Computed values

compound	symmetry	case	functional	remark	result	observed
TeAsCl	P3m1	-	PBEsol+D3	-	K0 44 GPa	-
CeBiO2Te	P21/m	-	LDA (VWN)	-	theoretical bandgap 0.00 eV	-
wolframite-type ScTaO4	-	[010] axis strained uniaxially by -1.2%	PBEsol	-	strain energy 0.990 meV/atom; longitudinal stress in uniaxial tension (+) or compression (−) -1.960 GPa	-
Ag8Ge	I4/mmm	-	r2SCAN	-	K0 100 GPa	-
anatase (TiO2)	-	[100] axis strained uniaxially by -0.5%	LAK	-	median optical excitation energy 5.979 eV; strain energy 0.293 meV/atom; longitudinal stress in uniaxial tension (+) or compression (−) -1.526 GPa	-
Ni3Sn	Fm-3m	at 4 GPa	v2-sregTM	-	N(E) within ~0.2 eV of EF 0.682 states/eV per atom; average band velocity magnitude at EF 4.767 10⁵ m/s	-
V2PdCu	P4/mmm	+4.5% shear strain between [001] and [110]	r2SCAN	-	N(E) within ~0.2 eV of EF 0.881 states/eV per atom; average band velocity magnitude at EF 3.226 10⁵ m/s; strain energy 9.797 meV/atom; shear stress 5.282 GPa	-
NbTi2S2Se4	P3m1	-	v2-sregTM	-	theoretical bandgap 0.00 eV	-
NaSrSb	P63/mmc	[1-100] axis strained uniaxially by +1%	LDA	-	strain energy 0.169 meV/atom; longitudinal stress in uniaxial tension (+) or compression (−) 0.173 GPa	-
BaMoSbO6	P-31c	-	PBEsol+DMFT	-	highest long-lived on-site d-electron moment in the paramagnetic (PM) phase 0.680 Bohr magnetons; largest unscreened (instantaneous) d-shell local moment 1.622 Bohr magnetons	-
PbCdF4	P4/mmm	-	PBEsol	-	frequency of the lowest Γ-point optical mode (negative values denote imaginary frequencies) 80.94 1/cm	-
TiMn4In	F-43m	-	MS-B86bl	doubtful	volume 16.4 Å3/atom	-
In3GaAs3Sb	P4/mmm	-	PET-OMAD-S (machine-learned potential)	-	polycrystalline shear modulus in the Voigt-Reuss-Hill approximation 20.92 GPa; VRH-averaged elastic modulus E 56.28 GPa; elastic stiffness constant C11 91.19 GPa; elastic stiffness constant C12 72.94 GPa; elastic stiffness constant C13 20.41 GPa; elastic stiffness constant C33 135.8 GPa	-
HfZrSi2C4	P3m1	-	HSE06	-	photon energy at which the absorption coefficient reaches 10 μm⁻¹ 1.558 eV; optical reflectivity at a wavelength of 589 nm 35.61 %; real part of the complex refractive index at 589 nm 3.335; k (589 nm) 1.388; real part of the complex refractive index at 193 nm 2.770; k (193 nm) 2.036	-
AuZnAs	P-43m	-	AM05	doubtful: it includes the strain energy of another functional's geometry	ΔE relative to the F-43m configuration 67.26 meV/atom	-
ZnSnP14	Pnma	+1.5% uniaxial strain along [010]	PBEsol	-	strain energy 1.975 meV/atom; longitudinal stress in uniaxial tension (+) or compression (−) 2.182 GPa	-
HgZn3S3Te	R3m	-	r2SCAN	-	volume 23.0 Å3/atom	-
Cu2GePbP4	I-4	-	r2SCAN	-	formation energy per atom 0.02 eV per atom	-
CdHfF6	P4/mmm	ordered, space group P4/mmm, 67% unlike pairs	r2SCANh	doubtful: it includes the strain energy of another functional's geometry	ΔE relative to the Fm-3m configuration 65.29 meV/atom	-
TlC4O2F2	P-1	[010] axis strained uniaxially by +1.5%	HSE06	doubtful: it relaxed to a cell whose proportions differ from the given one's by over 8%	theoretical bandgap 4.47 eV	-
C12H24N2S2	P-1	4.5 GPa	r2SCAN+D3(BJ)	-	theoretical bandgap 1.98 eV	-
Hf2Ni2AlAs	I-42d	[001] axis strained uniaxially by +2%	r2SCAN+rVV10	-	theoretical direct band gap 0.681 eV	-
Pd2Ag2Sn3	Amm2	-	PET-OMat-S (machine-learned potential)	-	volume 21.2 Å3/atom	-
UGeSe	I4/mmm	-	LDA	-	volume 19.9 Å3/atom	volume = 21.87 Å³/atom (diffraction)
KLaHfTiO6	F-43m	-	GW (G0W0@r2SCAN)	-	theoretical direct band gap 4.030 eV	-
PdPt4	C2/m	4 GPa	OFR2	-	volume 14.8 Å3/atom	-
Ce2Ir3PdSi4	P-4m2	-	SevenNet-0 (machine-learned potential)	-	frequency of the lowest Γ-point optical mode (negative values denote imaginary frequencies) 49.41 1/cm	-
Ag2GeSiTe4	Fmm2	[001] axis strained uniaxially by -1%	HSE06	-	theoretical direct band gap 0.642 eV	-
CoNiIn12	I4/mmm	+1.5% biaxial strain in the (110) plane	r2SCAN	-	a 6.341 angstrom; cell length c 16.38 angstrom; ρ_calc 7.545 g/cc; mean NN distance 2.831 angstrom; shortest In–neighbor distance in the first coordination shell 2.679 angstrom; longest In–neighbour distance in the first coordination sphere 3.458 angstrom	-
Mo4GaPbC2	P-6m2	-	r2SCAN	-	formation energy per atom 0.01 eV per atom	-
Y2CuZn4Ga3	P-4m2	under biaxial strain of -2% in the (100) plane	PBEsol	-	volume 16.8 Å3/atom	-
LaB4C4	P-6m2	under biaxial strain of +1.2% in the (0001) plane	r2SCAN	-	a 5.461 angstrom; cell length c 4.629 angstrom; ρ_calc 3.198 g/cc; mean NN distance 1.703 angstrom; shortest C–neighbor distance in the first coordination shell 1.550 angstrom; longest C–neighbour distance in the first coordination sphere 1.587 angstrom	-